DFT results

V2ZnB2 (space group P-6m2) was studied in PBE, where its formation energy per atom equals -0.48 eV per atom. cubic Cu$_{3}$LaMn$_{4}$O$_{12}$ (space group Im$\bar{3}$) was studied in derived from a Pourbaix diagram (r2SCAN, with tabulated energies of ions and oxides), where its maximum Pourbaix decomposition energy per Mn atom at pH 14 from 0.6 to 1.5 V equals 0.72 eV. cubic BiCs$_{2}$F$_{6}$Li (space group Fm$\bar{3}$m) (spin polarization neglected) was studied in r2SCAN+rVV10, where its density ρ equals 5.77 g/cm³ and its cohesive energy equals 4.01 eV per atom. Within r2SCAN, monoclinic Co$_{2}$Na$_{2}$O$_{5}$Zn (space group P2$_{1}$/m) is found to have a mean atomic volume of 9.4 Å³ per atom. Within r2SCAN, rhombohedral AgO$_{3}$Ta (space group R$\bar{3}$) is found to have a formation energy per atom of -2.21 eV per atom. Within HSE06, Lu10O11(SeO3)4 (space group P1) is found to have a formation energy per atom of -2.70 eV per atom. Within r2SCAN, triclinic KMg(CO$_{3}$)(HCO$_{3}$)·H$_{2}$O (space group P1) is found to have a formation energy per atom of -1.67 eV per atom. Within r2SCAN+rVV10, rhombohedral KP$_{3}$Zn$_{4}$ (space group R$\bar{3}$m) is found to have a calculated band gap of 0.68 eV. triclinic MoNa$_{2}$O$_{6}$Tc (space group P$\bar{1}$) was studied in r2SCAN, where its density ρ equals 4.97 g/cm³, its cohesive energy equals 5.13 eV per atom and its density of states at the Fermi level equals 0.112 per eV per atom. cubic Br$_{6}$Tl$_{2}$Zr (space group Fm$\bar{3}$m) was studied in HSEsol, where its calculated direct gap E$_{g}$^dir equals 3.57 eV, its bandgap calculated with spin–orbit coupling (SOC) equals 3.43 eV, its density ρ equals 5.73 g/cm³ and its ΔE vs. competing phases equals 21 meV per atom. Within r2SCAN, tetragonal Co$_{2}$Ga$_{5}$Y (space group P4/mmm) is found to have a density ρ of 7.48 g/cm³, a ΔE vs. competing phases of 104 meV per atom, a cohesive energy of 3.79 eV per atom and a density of states at the Fermi level of 0.38 per eV per atom. Within PBE, orthorhombic AlCsF$_{6}$V (space group Imma) is found to have a formation energy per atom of -3.08 eV per atom.